1. gas-phase negative ion formation via e⁻ + RuCl3(OH) → RuCl2(OH)⁻ + Cl: CCSD(T)//ωB97X-D3(BJ) (remark: not checked against measurements; some of this molecule's thresholds have a large triples correction) thermochemical threshold at 0 K -0.58 eV
2. H-covered 4H-SiC(11-20), reaction SiH3(g) + H* → SiH4(g) (abstraction by a radical) at a surface Si atom, 1.07 nm² cell: ωB97M-V//r2SCAN+rVV10 with a CCSD(T) cluster correction (remark: r2SCAN+rVV10 missed its lab check on barriers; a barrierless path may exist) ΔE‡ (from the adsorbed state) 0.40 eV, transition-state energy relative to the separated reactants 0.21 eV, backward barrier from the adsorbed products 0.47 eV, energetic span of the reaction path, desorption included (largest rise from any state to a later one) 0.40 eV
3. the Σ13 (510)[001] symmetric tilt grain boundary in diamond-cubic C: DFT-HSE06 (remark: from thin grains and few k-points, so it can be tenths of an eV off; a lower structure may exist) theoretical band gap 5.03 eV, highest occupied eigenvalue relative to the bulk VBM -0.51 eV, lowest unoccupied level relative to the bulk CBM -0.80 eV
4. gas-phase reaction InMe2(NHtBu) → InMe2 + NHtBu: a collision-limit estimate on ωB97M-V//PBE0-D3(BJ) (remark: not checked against measurements) upper-limit estimate of log10(k_∞ / s⁻¹) at T = 200 °C -12.8, upper-limit estimate of log10(k_∞ / s⁻¹) at T = 300 °C -7.0, upper-limit estimate of log10(k_∞ / s⁻¹) at T = 400 °C -3.0
5. the gas-phase ion-pair formation e⁻ + IrOI2 → IrOI⁺ + I⁻ + e⁻: B2GP-PLYP-D3(BJ)//ωB97X-D3(BJ) (remark: not checked against measurements; a ground state's spin is unsure) thermochemical threshold at 0 K 8.90 eV
6. clean w-ZnO(10-10), etch step *OH + *OH → *O + H2O(g) (H2O forming from OH and a neighbouring OH; once the site has reacted with 2 HCl), 1.34 nm² slab cell: r2SCAN+rVV10 r(O-H) at the TS, bond formed 1.18 Å, r(O-H) at the TS, bond broken 1.32 Å, length of the shortest of 3 scissile O-Zn bonds in the transition-state geometry 2.08 Å, O–Zn separation at the saddle point (longest of 3 bonds broken in the reaction) 3.04 Å, lower bound on the imaginary frequency of the first-order saddle point 983 1/cm
7. amorphous In-Ga-O with In:Ga = 1:2, O atom (bonded to 3 Ga; 3.71 Å from the defect) at interstitial H (charge +1; as a hydroxyl; nearest metals Ga at 2.3 Å, In at 2.5 Å, In at 2.5 Å, Ga at 2.7 Å and Ga at 2.9 Å): LAK on r2SCAN geometries (remark: such values missed their lab check; a learned potential made the glass) oxygen-17 quadrupolar coupling C_Q 5.19 MHz
8. clean C54-TiSi2(001) surface, reaction MoO2Cl2 → MoOCl2* + O* at a full inhibitor layer of ethanol (bound by EtOH → C2H5O* + H*; 5.1 per nm²), in-plane cell area 1.57 nm²: optB88-vdW//r2SCAN+rVV10 (remark: not checked against measurements; from a constrained structure, not a true saddle; the inhibitors move aside, over an unknown barrier; the slab has a lower form; the top may be a constrained point on the way into the layer) transition-state energy relative to the separated reactants -0.26 eV, shift of the transition-state energy by the inhibitor, inhibited less uninhibited surface, each at its best site 4.69 eV
9. a-Al2O3/bixbyite In2O3(001), O atom (bonded to 1 Al at 1.73 Å and 2 In at 2.16 to 2.23 Å; 0.2 Å into the amorphous Al2O3 from the interface) in a stack: DFT-HSE06 (remark: one small model of the interface) ground-state IAO charge of O -0.88 e
10. F-atom loss on electron ionization of gaseous ZrF4(C2H4) (products: ZrF3(C2H4)⁺ + F + 2 e⁻): r2SCAN-D4//ωB97X-D3(BJ) (remark: not checked against measurements) thermochemical threshold at 0 K 13.07 eV
11. low-density a-InGaZnO4 (ρ = 5.53 g/cm³), H atom (neighbours Zn at 1.64 Å (which has 1 O), Ga at 1.70 Å (3 O); nearest O at 2.54 and 2.77 Å) at an O vacancy holding one H (charge -1; as H on metal; the missing O was bonded to 1 Ga and 2 Zn; nearest metals Zn at 1.8 Å, Zn at 2.5 Å, Ga at 2.7 Å, Zn at 3.4 Å and Ga at 3.8 Å): DFT-r2SCAN (remark: such values missed their lab check, which had only other elements; a learned potential made the glass; metals trap two of the electrons, and in HSE06 such forms are almost never as stable as charge +1) ²H NMR quadrupolar coupling parameter C_Q 0.057 MHz, electric-field-gradient (EFG) asymmetry η 0.71
12. polar Pca2₁ phase of ZrO2 with 3.12 cat.% Y and 3.12 cat.% V, 0 GPa, Zr30YVO64 quasirandom supercell, single configuration: DFT-r2SCAN (remark: not checked against measurements) a-axis length 5.312 Å, b-axis lattice constant 5.074 Å, unit-cell parameter c 5.102 Å
13. gas-phase dissociation NHEt → MeCH=NH + H, parent molecule: ethylaminyl radical: ωB97M-V//ωB97X-D3(BJ) (remark: not checked against measurements) dissociation energy at 0 K 1.12 eV
14. gaseous SbF2Cl⁺, doublet, cation of: chlorodifluoroantimony: ωB97X-D3(BJ) harmonic wavenumber of normal mode 1 of 6 in order of increasing frequency 133 1/cm, harmonic wavenumber of normal mode 2 of 6 in order of increasing frequency 166 1/cm, harmonic wavenumber of normal mode 3 of 6 in order of increasing frequency 197 1/cm, harmonic wavenumber of normal mode 4 of 6 in order of increasing frequency 405 1/cm, harmonic wavenumber of normal mode 5 of 6 in order of increasing frequency 715 1/cm, harmonic wavenumber of normal mode 6 of 6 in order of increasing frequency 722 1/cm
15. intermetallic SrHgPb (P6_3mc, #186): DFT-r2SCAN unit cell dimension a 5.051 Å, c-axis length 8.290 Å; vs expt.: a = 4.995, c = 8.172 Å (cell quoted from ICSD entry 602710)
16. CF4* dissociation to CF3* + F* at the (0001) surface of ruthenium: harmonic transition-state theory on RPBE//rev-vdW-DF2 log10(k_f/s⁻¹) at 200 °C -4.7, log10(k_f/s⁻¹) at 300 °C -1.5, log10(k_f/s⁻¹) at 400 °C 0.8, log10 of the reverse reaction rate per site in s⁻¹ at unit coverages and 300 °C -2.0, log10 of the reactive sticking coefficient at 300 °C -17.1
17. amorphous phase of In-Ga-Zn-O with 5:1:6 cation stoichiometry, O vacancy (charge +1; the missing O was bonded to 3 In and 1 Zn; nearest metals Zn at 1.8 Å, In at 2.3 Å, In at 2.5 Å, In at 2.8 Å and In at 2.9 Å): DFT-HSE06 (remark: not checked against measurements; a learned potential made the glass; it may ionize in a larger cell) energy relative to the average of the two neighboring charge states (positive if this form is never stable) 0.96 eV
18. InP (F-43m), Si on In's site at the P core of the 30° Shockley partial, Burgers vector 1/6⟨112⟩, line along ⟨110⟩, glide plane (111), core structure: glide set, with its core atoms paired along the line, one defect per 16.7 Å of line: DFT-r2SCAN (remark: this method missed its lab check in Si; includes the potential of a charged line, which depends on the cell) binding energy to the dislocation in charge state +1 (positive = attractive) 0.23 eV
19. amorphous HfO2 with 6.7 OH per nm², bis(cyclopentadienyl)dimethylhafnium adsorbed on a full inhibitor layer of bis(dimethylamino)dimethylsilane (bound by SiMe2(NMe2)2 + H* → SiC4H12N* + C2H7N; 1.7 per nm²), less one molecule per cell,, 1.19 nm² cell, gas at 10 Pa: transition-state theory on optB88-vdW//r2SCAN+rVV10 (remark: not checked against measurements; one patch of a glass that a learned potential made; with estimated vibrations) log₁₀ of the equilibrium fractional surface coverage of the undissociated molecule at 250 °C, reactions excluded -1.7
20. cyclo-CH2CH2CH2CHCH_ads at the Al/Sc-terminated Al3Sc(111) surface: optB88-vdW//rev-vdW-DF2 (remark: the same calculation in rev-vdW-DF2 missed its lab check) E_ads (negative if bound) -0.87 eV, E_f (vs. CH4(g), H2(g)) 3.93 eV
21. gas-phase ion-pair formation e⁻ + TeHMe → TeMe⁺ + H⁻ + e⁻: r2SCAN-D4//ωB97X-D3(BJ) (remark: not checked against measurements) thermochemical threshold at 0 K 10.27 eV
22. WCl5 + B → WCl4 + BCl reaction with all species adsorbed on W(110): harmonic transition-state theory on r2SCAN+rVV10//rev-vdW-DF2 (remark: the same calculation in rev-vdW-DF2 missed its lab check on barriers; the barrier may be far too high, as the path may not begin at the reactant's lowest pose; only an estimate, as no saddle converged) log10 of the forward rate constant in s⁻¹ at 200 °C, per site at unit coverages 6.6, log10 of the forward rate constant in s⁻¹ at 300 °C, per site at unit coverages 7.5, log10 of the forward rate constant in s⁻¹ at 400 °C, per site at unit coverages 8.2, log10 of the reverse reaction rate per site in s⁻¹ at unit coverages and 300 °C 5.1
23. trivalent Si center back-bonded to two Si atoms and one O atom near the interface of Si(001)/SiO2/HfO2, 0.5 Å into the Si from interface 4, the lower (001) face of Si against SiO2, total charge -1, reaction: Si-H + H in a bond of the channel → bare Si + H2: HISS (remark: one path at one site in one model; the bonds that change differ from those named; the products have a lower arrangement; the same calculation in HSE06 missed its lab check) reverse activation energy 0.81 eV, reaction energy 0.97 eV
24. V–O bond cleavage in VO(OH)2-OVO(OH)2 (a cluster model of V2O5) by OH⁻ in aqueous solution, 3 extra explicit H2O, [etchant] = 1 M, hydrolysis pathway: ωB97M-V/SMD//B3LYP-D4 (remark: this method missed its lab check; includes the metal's uptake of water; the metal may hold too few waters; forms with a further bridge, which can be much lower, were left out) electronic energy of the reactant complex relative to the isolated reactants -160.1 kJ/mol, classical barrier height for V–O bond rupture relative to separated reactants -108.9 kJ/mol, ΔE_el(separated reactants → product complex) -125.2 kJ/mol
25. α-cristobalite SiO2(101) with 4.9 single silanols per nm², band of the O-H stretch of OH bonded to Si (one mode per cell) at the reacting site after the step O-H* + Hf(OMe)4 → O-Hf(OMe)3* + MeOH, 1.6 nm² cell: DFT-PBEsol (remark: the product may have lower forms) ⟨d⟩ of the stretching bonds 0.973 Å
26. an adatom of K on free-standing monolayer phosphorene: dielectric-dependent range-separated hybrid r2SCAN stable defect charge q (E_F = midgap) 1 e, maximum stable charge state 1 e, q_min (stable charge states) -1 e
27. heavily silicon-doped GaAs (F-43m, 1.4×10²¹ dopant atoms/cm³ on 6.25% of the gallium sites), periodically repeated neutral dopants, lattice constants fixed at the undoped r2SCAN values, no SOC: DFT-r2SCAN (remark: the same calculation in HSE06 missed its lab check) optical band gap widening of the undoped host with the same number of electrons in the rigid-band model 0.962 eV, m*_e,opt of the undoped host in the RBA at matched carrier density 0.234 mₑ, bare plasma frequency ω_p of the pristine host under rigid-band n-type doping to the same carrier density 2.84 eV
28. transition state for HF + cyclo[OSiH2OSiH2] → HOSiH2OSiH2F in the gas phase, singlet path; second reactant: a molecular model of a siloxane ring of two Si; surface modeled: silica: ωB97X-D3(BJ) absolute frequency of the imaginary mode 822 1/cm, net charge of the first reactant fragment from Hirshfeld population analysis -0.03 e
29. amorphous In-Ga-Zn oxide (In:Ga:Zn = 10:1:1), In atom (with a share of the trapped electrons; neighbours O at 2.13, 2.13 and 2.14 Å; nearest metal Zn at 2.92 Å; 2.63 Å from the defect) at an O vacancy holding one H (charge -1; as H on metal; the missing O was bonded to 4 In; nearest metals In at 2.2 Å, In at 2.4 Å, In at 2.5 Å, In at 2.6 Å and In at 2.6 Å): DFT-r2SCAN (remark: such values missed their lab check, which had only other elements; a learned potential made the glass; it may ionize in a larger cell; metals trap two of the electrons, and in HSE06 such forms are almost never as stable as charge +1) ¹¹⁵In NMR quadrupolar coupling parameter C_Q -157 MHz, electric-field-gradient (EFG) asymmetry η 0.42
30. amorphous In-Hf-O (In:Hf = 5:1): DFT-HSE06 (remark: a learned potential made the glass; not checked against measurements; this method's gaps are too narrow, to judge by measurements on In-Ga-Zn oxides; larger cells give narrower gaps) theoretical electronic band gap, tail states included 2.52 eV
31. amorphous In-Ga-O with In:Ga = 3:1, O atom (bonded to 3 In and 1 Ga; 2.70 Å from the defect) at an O vacancy holding one H (charge -1; as H on metal; the missing O was bonded to 3 In and 1 Ga; nearest metals Ga at 1.6 Å, In at 2.3 Å, In at 2.6 Å, In at 3.0 Å and In at 3.6 Å): LAK on r2SCAN geometries (remark: such values missed their lab check; a learned potential made the glass; it may ionize in a larger cell; metals trap two of the electrons, and in HSE06 such forms are almost never as stable as charge +1) oxygen-17 quadrupolar coupling C_Q 3.05 MHz
32. gaseous N(CH3)3, 10 Pa in 100 Pa of N2: unimolecular rate theory on CCSD(T)//PBE0-D3(BJ) (remark: the same calculation in ωB97M-V missed its lab check on main-group rates) log10 of the upper-bound overall first-order rate of one-step unimolecular decomposition in s⁻¹ at 100 °C -25.9, log10 of the upper-bound overall first-order rate of one-step unimolecular decomposition in s⁻¹ at 200 °C -16.3, log10 of the upper-bound overall first-order rate of one-step unimolecular decomposition in s⁻¹ at 300 °C -10.0, log10 of the upper-bound overall first-order rate of one-step unimolecular decomposition in s⁻¹ at 400 °C -5.7, temperature for an upper-limit total one-step unimolecular decomposition rate of 0.01 s⁻¹ 520 °C